According to DFT (PBEsol), Ir3Si (No. 140) has a formation enthalpy of -0.40 eV/atom. Experimentally, Ir3Si (I4/mcm) has a formation enthalpy of -36.7 kcal/mol (298 K).
At the CHGNet 0.3.0 (machine-learned potential) level, B20 AlPt (No. 198) (+1.6% biaxial strain parallel to (111), zero out-of-plane strain) (remark: without LO-TO splitting) shows a highest-frequency Γ mode without LO–TO splitting of 266 cm^-1.
At the DFT (PBEsol) level, Ag2Na4Rb2SO3 (No. 6) (remark: doubtful: the cell and its end members may not have kept one structure) shows a mixing energy relative to RbNa2AgO2 and RbNa2AgS2 in the Pnnm structure of 15.91 meV atom⁻¹.
At the DFT-LDA level, Au2InSb (No. 166) (+0.8% axial strain in the [1-100] direction) (remark: doubtful: it relaxed to a cell whose proportions differ from the given one's by over 8%) shows a V/N of 21.5 Å^3/atom.
At the PET-OMAD-S (machine-learned potential) level, AlRuSc2 (No. 225) shows an incompressibility of 113 GPa.
At the HSE06+D3(BJ) level, In3GaTe2SeS (Cm) (+6.75% shear strain between [001] and [010]) shows a calculated electronic band gap of 1.10 eV.
At the HSE06 hybrid DFT level, rhombohedral lanthanum aluminate shows a calculated electronic band gap of 5.26 eV. When it is measured, the band gap is 5.6 eV (perovskite).
At the r2SCAN meta-GGA level, BaCu2GeSe4 (I222) (+0.75% biaxial strain in the (001) plane) shows a lattice parameter a of 6.577 Å, a cell length b of 7.724 Å, a unit cell dimension c of 8.308 Å, a D_calc of 5.138 g/cc, a mean distance to the closest neighbouring atom of 2.452 Å and a shortest Ge–neighbor distance in the first coordination shell of 2.384 Å. As measured, unstrained BaCu2GeSe4 (trigonal, P31) has a density of 5.462 g/cm³ (single crystal, from X-ray cell).
At the HISS level, TaRb2FrO4 (No. 121) (remark: doubtful) shows a reciprocal of the direction-averaged inverse hole effective mass of 2.747 m_e.
According to HSE12s, YTiAg4 (Cmmm) (on the lattice of YScAg4) (remark: doubtful: the cells may be in different spin or electronic states, so their differences needn't come from the stated change) has a N(E) within ~0.2 eV of E_F of 0.378 states/eV per atom, an electron spin polarization in an energy window around E_F of -1.71 % and a largest atomic spin magnetic moment of 1.627 μB.
At the r2SCAN meta-GGA level, Bi2Pd8PtNi (No. 12) (under 1.5 GPa) shows a lowest zone-center optical phonon frequency (negative if imaginary) of 68.71 cm^-1.
According to AM05, Mo2VTa (No. 12) has a formation enthalpy of -0.07 eV/atom.
According to MACE-MPA-0 (machine-learned potential), sodium tungstate (Na2WO4) (No. 121) (remark: without LO-TO splitting) has a highest-frequency Γ mode without LO–TO splitting of 860 cm^-1. Experimentally, Na2WO4 (cubic spinel, Fd-3m) has a highest zone-centre phonon of 930 cm⁻¹ (ceramic, Raman spectroscopy).
At the HSE06 hybrid DFT level, AgScS2 (No. 113) (at the lattice parameters of ScAgSe2) shows a calculated electronic band gap of 1.81 eV.
According to DFT (PBEsol), AuAlS2 (R-3m) (+2% biaxial strain in the (0001) plane) has a V/N of 19.7 Å^3/atom.
According to r2SCAN meta-GGA, CdLiAgSiS4 (No. 82) has a static dielectric constant κ of 8.2.